cubic La4Ge3 (I-43d) was studied in r²SCAN+rVV10, where its atomic volume equals 29.1 Å³ per atom.
Within vdW-DF-cx, tetragonal RbBi (P4/mmm) is found to have an atomic volume of 37.8 Å³ per atom.
rhombohedral Sr3Mg2Au2Te2 (R-3m) was studied in r²SCAN+rVV10, where its atomic volume equals 30.8 Å³ per atom.
Within r²SCAN+U, monoclinic Cr3O5 (C2/c) is found to have an atomic volume of 9.9 Å³ per atom.
tetragonal Tl2CdSe4 (I-4) was studied in r²SCAN+rVV10, where its atomic volume equals 29.3 Å³ per atom.
LaNiSn3 (I4mm) (no spin) was studied in DFT (r2SCAN), where its atomic volume equals 24.1 Å³ per atom.
KH2AsO4 (Fdd2) was studied in DFT (r2SCAN), where its atomic volume equals 13.1 Å³ per atom.
orthorhombic LaSi3N5 (P2_12_12_1) was studied in DFT (r2SCAN), where its atomic volume equals 11.9 Å³ per atom.
hexagonal RaCa2 (P6_3/mmc) was studied in DFT (r2SCAN), where its atomic volume equals 55.1 Å³ per atom.
LaRuSn (P4/nmm) was studied in DFT-PBEsol, where its atomic volume equals 24.4 Å³ per atom.
Within DFT (r2SCAN), triclinic La2MgSi3O10 (P-1) is found to have an atomic volume of 11.6 Å³ per atom.
Mo3NiB3 (Cmcm) was studied in DFT (r2SCAN), where its atomic volume equals 10.2 Å³ per atom.
Experiment gives SrPd2 (Fd-3m) a volume of 19.77 Å³/atom (diffraction). C15 SrPd2 was studied in DFT-PBEsol, where its atomic volume equals 19.6 Å³ per atom.
Within DFT (r2SCAN), cubic BaInO3 (Pm-3m) is found to have an atomic volume of 15.1 Å³ per atom.
Within DFT (r2SCAN), cubic BaCrH3 (Pm-3m) is found to have an atomic volume of 13.7 Å³ per atom.
As measured, AgZn (Pm-3m) has a volume of 15.72 Å³/atom (diffraction). Within DFT (r2SCAN), beta′-AgZn (Pm-3m) is found to have an atomic volume of 15.5 Å³ per atom.